CuB2SnO6 (P-1), neutral Cu-on-B antisite, 30-atom cell | GGA-PBEsol | net spin moment of the cell: 3 μB | largest spin moment on one atom: 0.659 μB
Cr3Si-type V<sub>3</sub>Pt, Cr substituting for Pt, site fraction 1/8 | HSE06 | substitution energy: 1.89 eV
SnPtO4 (I41md), Fe substituting for Pt, 12.5% Fe | r²SCAN | lattice constant a: 6.572 Å | lattice constant c: 6.379 Å | mean distance from the doped site to its 6 nearest neighbours: 2.024 Å | change in volume per atom: -0.077 %
Co5Pd (P4/mmm), Cu substituting for Co (site 3 of 3), 5% Cu | GGA-PBEsol | density of states within about 0.4 eV of the Fermi level: 1.036 states/eV per atom | spin polarisation near the Fermi level: -66.68 % | net spin moment of the cell: 33.71 μB | largest spin moment on one atom: 1.829 μB
MgNi<sub>6</sub>As<sub>4</sub> (#187) | r²SCAN | formation energy: -0.33 eV per atom
eulytite-type Bi<sub>4</sub>Ge<sub>3</sub>O<sub>12</sub>, In substituting for Ge, site fraction 1/6 | GGA-PBEsol | calculated widest gap near the Fermi level: 3.212 eV | calculated gap between filled and empty levels: 0.000 eV [measured: undoped Bi4Ge3O12 (eulytite, I-43d): band gap = 4.1 eV (298 K, approximate)]
CoCu<sub>6</sub> (#166) | PBEsol+DMFT | largest lasting moment of a d shell in the paramagnet: 0.975 μB | largest instantaneous moment of a d shell: 1.640 μB | mass enhancement of the quasiparticles: 2.383
RbKCa<sub>2</sub>Sb<sub>2</sub> (#99), neutral Rb-site vacancy, 24-atom supercell, referenced to the pure elements | MACE-MPA-0 (machine-learned potential) | formation energy: 1.23 eV
stannite-type Cu<sub>2</sub>ZnGeTe<sub>4</sub> | GGA-PBEsol | volume: 26.6 Å³ per atom
CsRb2MgBr5 (Immm), (100) surface, 5.2 Å film | HSE06 | electron affinity: 1.40 eV
monoclinic wolframite-type CuWO4 (P2/c), (001) surface, 7.5 Å film | AM05 (remark: not the ground state) | density of states within about 0.2 eV of the Fermi level: 0.536 states/eV per atom
Hf2Zr2TiSe10 (Cm), sheet, 1 layer | PET-OMat-S (machine-learned potential) (remark: doubtful: it includes the strain energy of another functional's geometry) | formation energy: -1.29 eV per atom
Ag<sub>2</sub>NiCr<sub>2</sub>Se<sub>6</sub> (#12), neutral antisite Ni on the Cr sublattice, calculated in a cell of 33 atoms | GGA-PBEsol | density of states within about 0.4 eV of the Fermi level: 0.457 states/eV per atom | spin polarisation near the Fermi level: 4.21 % | net spin moment of the cell: 2.71 μB | largest spin moment on one atom: 2.700 μB
Cu2ZnGeS2Se2 (Pmn21), I substituting for S (site 1 of 2), 12.5% I | WC (remark: doubtful) | calculated widest gap near the Fermi level: 0.493 eV [measured: Cu2ZnGeS2Se2 (alloy, I-4): band gap = 1.69 eV (film, external quantum efficiency edge)]
Sc<sub>4</sub>Zn<sub>3</sub>Si (#166), (10-10)-oriented surface, 4.0 Å thick | HSE06 | work function: 3.48 eV
Li<sub>4</sub>Ge<sub>2</sub>S<sub>5</sub>O (#8) | SevenNet-l3i5+D3(BJ) (machine-learned potential) (remark: doubtful: it includes the strain energy of another functional's geometry) | energy of mixing from Li2GeO3 and Li2GeS3 in the Imm2 structure: 68.23 meV/atom